Simulation summary

With PET-MAD-S 1.6 (machine-learned potential), we obtain for cubic SiSn in Fm-3m a Debye characteristic temperature from elastic data of 242.3 K. With PET-OMAD-S (machine-learned potential), we obtain for GeHfO4 in Cmmm a V/N of 10.9 Å3/atom. When GeHfO4 (I41/a) is measured, the volume is 10.34 Å³/atom (diffraction). Calculations on rhombohedral W6Mo in R-3 (+3% biaxial strain in the (0001) plane) with PBE yield an elastic strain energy of 45.65 meV/atom and an average of the two in-plane principal stresses (tension taken as positive) of 14.69 GPa. With r2SCAN, we obtain for tetragonal Pb3Si in P-4m2 (on the lattice of Sn3Si) a density of states within about 0.2 eV of the Fermi energy of 0.139 states/eV per atom. Calculations on tetragonal Al2MnAg in P4/mmm with PET-OMat-S (machine-learned potential) yield an E_form of -0.19 eV/atom. Calculations on rhombohedral Si4C3 in R-3m with AM05 yield an E_form of 0.44 eV/atom. Calculations on rhombohedral CdZnSe2 in R3m (+4.5% biaxial strain in the (0001) plane) with PW91 (remark: without LO-TO splitting) yield a highest optical phonon frequency at Γ of 204 cm^-1. Calculations on monoclinic Y2TaNbO8 in P2 (at 4 GPa) with LDA yield a directionally averaged hole effective mass (harmonic mean) of 1.775 m₀. With LDA, we obtain for HfZrVN3 in P3m1 (remark: doubtful) a density of states within about 0.4 eV of the Fermi energy of 0.510 states/eV per atom. Calculations on ideal beta-cristobalite germanium dioxide with PET-OMat-S (machine-learned potential) yield a V/N of 21.2 Å3/atom. When GeO2 (P42/mnm) is measured, the volume is 9.20 Å³/atom (diffraction). With PBE, we obtain for tetragonal hafnium oxide (-0.75% biaxial strain in the (001) plane) an ε_zz (z normal to the (001) plane) of 0.336 %. With PET-OMat-S (machine-learned potential), we obtain for cubic RuNi2Pb in Fm-3m a V/N of 14.6 Å3/atom. Calculations on Pr2CrIr5C2 in P4/mbm with PBE yield a cell length a of 9.581 Å and a c-axis length of 3.336 Å. Calculations on trigonal Li2AlGa2As in P3m1 with PET-OMAD-S (machine-learned potential) yield an elastic tensor component C44 of 25.52 GPa. With PBE, we obtain for rhombohedral CdHgS2 in R3m (+1% uniaxial strain along [11-20]) a V/N of 26.5 Å3/atom. Calculations on a 2D sheet of In2GaSe3 (+1% uniaxial strain along a shortest lattice vector, other dimensions held) with PBEsol yield an average nearest-neighbor distance ⟨d_NN⟩ of 2.555 Å, a thickness t measured between outermost atomic centres of 5.497 Å, a d_min(Ga–first shell) of 2.458 Å and a longest center-to-vertex distance in the Ga coordination polyhedron of 2.501 Å.